2H-BaNiO3 (space group P63/mmc) | WC | V/N 13.0 Å^3/atom; vs experiment: volume 13.20 Å³/atom (diffraction)
Zn4FeLu (space group F-43m) | PET-OMat-S (machine-learned potential) | E_form -0.14 eV atom⁻¹
AuSmGe (space group Cmc2_1), (0001) biaxial strain, ε = -2% | PBEsol | magnetic moment per atom 0.00 μB per atom
Al4Ca4P4CN3 (space group I4mm) | PBEsol | E_form -0.48 eV atom⁻¹
C3S2 (space group Cmce), shear strain of +3% between the [100] and [010] directions | HSE06+D3 | calculated band gap 2.86 eV
Cs2PbCrCl6 (space group Fm-3m), no spin | r2SCAN | near-Fermi-level density of states (DOS, window half-width ≈ 0.4 eV) 0.830 states/eV per atom | total energy with respect to the ferromagnetically initialized calculation 2967 meV per Cr atom
ZnSiO3 (space group Pnma) | HSE06 | calculated band gap 5.83 eV
Al2LuLaO6 (space group P4/mmm), pressurized to 6 GPa | vdW-DF2 | hole effective mass (harmonic mean over directions) 0.947 mₑ
Sr2Pt2SiGe5 (space group Amm2) | r2SCAN | E_form -0.66 eV atom⁻¹
W5Mo2 (space group R-3m) | PBEsol | C33 485.4 GPa | C44 155.7 GPa | νH 0.297 | longitudinal acoustic velocity (polycrystalline average) 5.463 km s⁻¹ | S-wave velocity of the polycrystalline material 2.938 km s⁻¹ | θD from the mean sound velocity 390.8 K
PbCd4Se5 (space group Imm2), -4.5% uniaxial strain along [001], other dimensions held | PBEsol | calculated Eg (direct) 1.489 eV
C6H11NO2 (space group P-1), +1% uniaxial strain along [010] | HSE06+D3(BJ) (remark: doubtful: a label or description may not fit the structure that was computed) | me* 2.07 mₑ
La5Ag4Cd (space group P4/mmm) | r2SCAN | density 7.277 g/cc | mean nearest-neighbor separation 3.311 angstrom | cell parameter a 3.824 angstrom | cell parameter along the c axis 19.32 angstrom | average distance from the Cd site to its 8 nearest neighbors 3.389 angstrom
PbNi5Ge (space group P4/mmm) | MACE-MPA-0 (machine-learned potential) | C44 52.15 GPa | νH 0.363 | longitudinal acoustic velocity (polycrystalline average) 4.472 km s⁻¹ | S-wave velocity of the polycrystalline material 2.071 km s⁻¹ | θD from the mean sound velocity 289.7 K
CuCo (space group R-3m), pressurized to 10 GPa | SCAN+rVV10 (remark: doubtful: it includes the strain energy of another functional's geometry) | enthalpy with the P-3m1 phase taken as zero 70.11 meV atom⁻¹
Co2PtNi (space group Amm2), -3% biaxial strain in the (100) plane | EAM (force field) | V/N 11.2 Å^3/atom
Fe5Pt3 (space group I4/mmm) | PBEsol | lowest zone-center optical phonon frequency (negative if imaginary) 81.44 cm-1
Pt6ZnMg (space group Fm-3m), (111) biaxial strain, ε = -0.8% | HISS | near-Fermi-level density of states (DOS, window half-width ≈ 0.2 eV) 0.612 states/eV per atom | strain energy 2.582 meV atom⁻¹ | direction-averaged in-plane stress σip (positive for tension) -3.661 GPa
Ti3ZrHf2Ge2Si (space group Amm2), in the unit cell of ZrNb2Ti3Ge2Si | r2SCAN | reflectance at 589 nm 54.77 % | refractive index at 589 nm 2.876 | Im(ñ) at 589 nm 3.227 | refractive index at 193 nm 2.345 | Im(ñ) at 193 nm 1.864
InAl4NAs4 (space group R3m) | PBEsol | E_form -0.30 eV atom⁻¹
Co2RuTa (space group I4/mmm), (001) biaxial strain, ε = -0.8% | r2SCAN | calculated band gap 0.00 eV
beta-ZrSi (space group Cmcm) | r2SCAN | V/N 17.6 Å^3/atom; vs experiment: volume 17.49 Å³/atom (diffraction)
Pd6BiAs (space group R-3m) | r2SCAN | V/N 16.4 Å^3/atom
HgPb3S3Se (space group Pmmm) | PBEsol | near-Fermi-level density of states (DOS, window half-width ≈ 0.2 eV) 0.079 states/eV per atom